Mg2NiH4 (C2/m): calculated and measured properties

Volume
- calculated, r2SCAN meta-GGA: 9.22 Å³/atom
- measured: 9.81 Å³/atom (diffraction)